As measured, AgHgSI (Pmma) has a volume of 29.06 Å³/atom (diffraction).
Task: estimate the DFT-PBE result for AgHgSI [Pmma, orthorhombic].
Answer: cell volume per atom 30.8 Å³/atom

Q: What does r2SCAN+rVV10 give for Cs2SrScBr6 [P-6m2, hexagonal]?
A: The total magnetic moment per atom is 0.00 Bohr magnetons per atom.

Task: estimate the G0W0 with spin-orbit coupling result for Hg2Zn2OF6 [Fd-3m].
Answer: calculated band gap E_g 3.13 eV

Task: estimate the r2SCAN+rVV10 result for WMoO5Cl2 [P-1].
Answer: formation energy from the elements -1.92 eV atom⁻¹